DFT results

Calculations on Ta3S2 [I4/mmm, No. 139] with vdW-DF-cx yield a mean atomic volume of 16.5 Å³ per atom. Measurements on Ta3S2 (Aem2) find a volume of 18.05 Å³/atom (diffraction).

With r2SCAN, we obtain for Rh4Pd2In2C [I4/mmm, No. 139] a mean atomic volume of 14.5 Å³ per atom.

With r2SCAN, we obtain for CaAu6Si2 [P4/mmm, No. 123] a mean atomic volume of 18.4 Å³ per atom.

Calculations on β-lithium arsenate with r2SCAN yield a mean atomic volume of 10.4 Å³ per atom.

Calculations on NiFeS4 [P21/c, No. 14] with r2SCAN yield a mean atomic volume of 14.2 Å³ per atom.

Calculations on Hf3Tc2In [P4/mmm, No. 123] with r2SCAN yield a mean atomic volume of 18.7 Å³ per atom.

Calculations on Tb2FeC4 [Ibam, No. 72] with r2SCAN yield a mean atomic volume of 13.0 Å³ per atom.

Calculations on CaAu5Zn [I-4m2] with r2SCAN yield a mean atomic volume of 18.9 Å³ per atom.